Computed values

Within PET-MAD-S 1.6 (machine-learned potential), Hf2 Pd1 Pt1 (P4/mmm) (remark: doubtful: it relaxed to a cell whose proportions differ from the given one's by over 8%) is found to have a volume of 18.1 Å³/atom. Ta2 Ti1 W3 (P4/mmm) was studied in PET-MAD-S 1.6 (machine-learned potential), where its elastic constant C44 equals 51.66 GPa, its Poisson's ratio (Hill average) equals 0.390, its longitudinal speed of sound in a polycrystal equals 3.998 km/s, its transverse speed of sound in a polycrystal equals 1.695 km/s and its elastic Debye temperature equals 223.6 K. Within DFT-PBEsol, In2 N4 Sc1 Y1 (R3m) is found to have a bulk modulus of 182 GPa. Within DFT-PBEsol, Mg2 Ti1 Zr1 (P4mm) is found to have a formation energy of 0.02 eV/atom. Ag1 Ca2 F6 Li1 (R3) was studied in PET-MAD-S 1.6 (machine-learned potential), where its elastic constant C44 equals 21.85 GPa, its Poisson's ratio (Hill average) equals 0.358, its longitudinal speed of sound in a polycrystal equals 4.746 km/s, its transverse speed of sound in a polycrystal equals 2.229 km/s and its elastic Debye temperature equals 309.1 K. Within DFT (r2SCAN), Al1 Ga2 N1 Sb2 (Imm2) is found to have a volume of 21.2 Å³/atom. Al1 Cu1 Ir1 Ni1 (F-43m) was studied in N12, where its elastic constant C44 equals 119.8 GPa and its Poisson's ratio (Hill average) equals 0.370. Cd6 Hf1 O8 (Fm-3m) was studied in r2SCAN+D3(BJ), where its birefringence (extraordinary less ordinary index) equals 0.000. Within r2SCAN+SOC, C3 Ta1 Ti1 W1 (R3) is found to have a density of states within about 0.2 eV of the Fermi level of 0.815 states/eV per atom. CdHgZn3Se5 (R3m) (on the lattice of CdHgZn3S5) was studied in DFT (r2SCAN), where its computed band gap equals 1.06 eV. Within DFT-PBEsol, Ge1 Mg1 Se2 (P-3m1) is found to have a formation energy of -0.69 eV/atom. Within Stillinger-Weber (force field), Cd1 Hg1 S1 Se3 Zn2 (Cm) (ε_biax = +1.5% in the (001) plane) is found to have a lowest optical phonon at the zone centre (negative if imaginary) of 62.43 cm⁻¹. zircon LuVO4 was studied in DFT (LDA), where its computed smallest direct gap equals 2.852 eV. As measured, it has a band gap of 3.76 eV (optical absorption). Ba1 Cu2 Se1 Si1 Te3 (Cm) was studied in DFT (r2SCAN), where its volume equals 28.3 Å³/atom. Within r2SCAN+D3(BJ), Al1 Au1 O8 Se2 (C2/m) (remark: doubtful: it includes the strain energy of another functional's geometry) is found to have a formation energy of -1.06 eV/atom. Al1 Pt5 (Cmmm) was studied in DFT-PBEsol, where its volume equals 14.7 Å³/atom.